[DFT-PBEsol] cubic SiSn (No. 225): density = 5.614 g/cm³, mean distance to the nearest neighbour = 2.790 Å, lattice constant a = 5.579 Å, shortest distance from Sn to another atom = 2.790 Å
[DFT-PBE] cubic NbTa (No. 221), at 4 GPa: calculated band gap = 0.00 eV
[SevenNet-l3i5 (machine-learned potential)] orthorhombic yttrium orthotantalate (YTaO4) (No. 31): shear modulus (Hill average) = 18.42 GPa, Young's modulus (Hill average) = 52.08 GPa, Poisson's ratio (Hill average) = 0.413, longitudinal speed of sound in a polycrystal = 5.504 km/s, transverse speed of sound in a polycrystal = 2.114 km/s, elastic Debye temperature = 253.2 K; vs experimental value: YTaO4 (P2/c): Young's modulus 182 GPa (film, nanoindentation)
[PET-OMat-S (machine-learned potential)] cubic molybdic oxide (MoO3) (No. 221), on the lattice of ReO3 (remark: without LO-TO splitting): highest zone-center phonon frequency = 541 cm-1; vs experimental value: unstrained MoO3 (Pnma): highest zone-centre phonon 1004 cm⁻¹ (298 K, b_u Mo-O1 stretch, infrared spectroscopy)
[DFT-PBE] trigonal PtRb2C2 (No. 164): density = 4.762 g/cm³, mean distance to the nearest neighbour = 2.190 Å, lattice constant a = 5.481 Å, lattice constant c = 5.228 Å, mean distance from the Rb site to its 3 nearest neighbours = 3.210 Å; vs experimental value: a = 5.369, c = 5.224 Å (diffraction)
[DFT-r2SCAN] 2H-copper indium oxide: shear modulus (Hill average) = 39.60 GPa, Young's modulus (Hill average) = 108.6 GPa, elastic constant C11 = 190.2 GPa, elastic constant C12 = 81.08 GPa, elastic constant C13 = 109.7 GPa
[PET-OMAD-S (machine-learned potential)] HgSiN2 (R3m): elastic constant C44 = 45.42 GPa, Poisson's ratio (Hill average) = 0.339, longitudinal speed of sound in a polycrystal = 5.195 km/s, transverse speed of sound in a polycrystal = 2.566 km/s, elastic Debye temperature = 372.2 K
[DFT-PBE] tetragonal hafnium germanate (HfGeO4) (No. 115): density = 8.008 g/cm³, mean distance to the nearest neighbour = 1.964 Å, lattice constant a = 3.463 Å, lattice constant c = 5.448 Å, mean distance from the Ge site to its 4 nearest neighbours = 1.936 Å
[PBE0@PBE] tetragonal Pb2Na2Cl3I3 (No. 115): calculated smallest direct gap = 3.628 eV
[DFT-PBE] trigonal Pt2Fe (No. 164), on the lattice of FeCo2: density of states within about 0.2 eV of the Fermi level = 0.940 states/eV per atom, mean Fermi velocity = 4.782 10⁵ m/s, spin polarisation near the Fermi level = 2.80 %, largest spin moment on one atom = 2.403 μB
[LAK] tetragonal ZnAgLa2Sb4 (No. 115): density of states within about 0.2 eV of the Fermi level = 0.180 states/eV per atom
[DFT (LDA)] rhombohedral SnGe3 (No. 160): volume = 24.6 Å³/atom